1. AlB2N3 (#155), under 1 GPa pressure: hybrid DFT (HSE06) calculated band gap 3.4 eV
2. Zn3Ga2O6 (R3m), +4.5% shear strain between [11-20] and [1-100]: DFT-PBE mean distance to the nearest neighbour 1.975 Å, shortest distance from Zn to its first shell of neighbours 1.991 Å, longest distance from Zn to its first shell of neighbours 2.000 Å
3. TiVSiGe (#25), (001) in-plane biaxial strain of +2.4%: DFT-PBE lattice constant a 3.316 Å, lattice constant b 8.060 Å, lattice constant c 4.530 Å, density 5.473 g/cm³, mean distance to the nearest neighbour 2.625 Å, shortest distance from Ge to its first shell of neighbours 2.615 Å
4. ordered NbAs0.25P0.75 (#5), (001) in-plane biaxial strain of +2.4%: revTPSS density of states within about 0.2 eV of the Fermi level 0.149 states/eV per atom
5. CoCu2Al2 (#160): EAM (force field) elastic constant C44 30.12 GPa, Poisson's ratio (Hill average) 0.344, longitudinal speed of sound in a polycrystal 4.616 km/s, transverse speed of sound in a polycrystal 2.251 km/s, elastic Debye temperature 315.3 K
6. GeO (germanium monoxide) (#64): SevenNet-l3i5 (machine-learned potential) (remark: doubtful: it includes the strain energy of another functional's geometry) formation energy -1.0 eV/atom; vs measured: GeO (phase not stated): formation enthalpy -62.6 kcal/mol (298.15 K, brown form)
7. rock salt lead sulfide, (001) in-plane biaxial strain of -1.5%: PET-OMat-S (machine-learned potential) energy relative to the unstrained cell 5.398 meV/atom, mean in-plane stress, positive in tension -2.247 GPa
8. C15 HfMo2: DFT-PBEsol volume 18 Å³/atom; vs measured: volume 18.13 Å³/atom (diffraction)
9. ordered Si0.5Ge0.5 (#166): rev-vdW-DF2 elastic constant C33 162.0 GPa, elastic constant C44 49.38 GPa
10. Fe2PtNi (#47): DFT-PBEsol density of states within about 0.2 eV of the Fermi level 0.632 states/eV per atom, mean Fermi velocity 4.049 10⁵ m/s, spin polarisation near the Fermi level -41.63 %, shear modulus (Hill average) 99.26 GPa, Young's modulus (Hill average) 259.1 GPa, largest spin moment on one atom 2.691 μB
11. Ge9Si (R3m): Tersoff (force field) volume 22 Å³/atom
12. InScAsI (#187): rev-vdW-DF2 lattice constant a 3.998 Å, lattice constant c 18.67 Å, density 4.647 g/cm³, mean distance to the nearest neighbour 2.763 Å
13. SnTe2 (tin ditelluride), atomically thin sheet: DFT (r2SCAN) ionization energy 5.4 eV
14. ScAl5N6 (#156): MACE-MPA-0 (machine-learned potential) (remark: without LO-TO splitting) highest zone-center phonon frequency 797 cm-1
15. hexagonal diamond silicon, uniaxial strain ε = +1.6% along [0001]: PET-OMAD-S (machine-learned potential) lowest optical phonon at the zone centre (negative if imaginary) 95.98 cm⁻¹
16. ordered AlSe0.75S0.25, atomically thin sheet: DFT-PBEsol calculated smallest direct gap 2.035 eV